Computed values

We ran B3LYP on LiClO$_4$ (space group Pnma) and found that its calculated band gap is 8.38 eV. When SbSBr (space group Pnma) (on the r2SCAN+rVV10 structure) is calculated with PBE0, the calculated band gap is 3.04 eV. When it is measured, the optical gap is 2.22 eV (optical absorption). When hexagonal Ce$_2$O$_3$ is calculated with HSE06+D3, the calculated band gap is 2.77 eV. As measured, Ce2O3 (P-3m1) has a band gap of 2.4 eV. We ran HSEsol on Tm2ZnS4 (space group Pnma) (remark: 4f levels left out) and found that its calculated band gap is 3.22 eV. In the lab, it shows a band gap of 3.6 eV (olivine type). We ran HSE06 with spin-orbit coupling on defect chalcopyrite CdIn$_2$Te$_4$ (on the r2SCAN+rVV10 structure) and found that its calculated band gap is 1.36 eV. In the lab, CdIn2Te4 (I-4) shows a band gap of 1.27 eV (optical absorption). When ZnB12O14(OH)10 (space group P21/c) is calculated with r2SCAN meta-GGA, the calculated band gap is 6.50 eV. We ran r2SCAN0 on zero-dimensional perovskite Cs$_4$PbBr$_6$ and found that its calculated band gap is 5.70 eV. As measured, it has an optical gap of 3.6 eV (powder, 295 K, diffuse reflectance). We ran r2SCAN with spin-orbit coupling on chalcopyrite AgGaS$_2$ (on the r2SCAN structure) and found that its calculated band gap is 1.56 eV. Experiment gives it a band gap of 2.67 eV.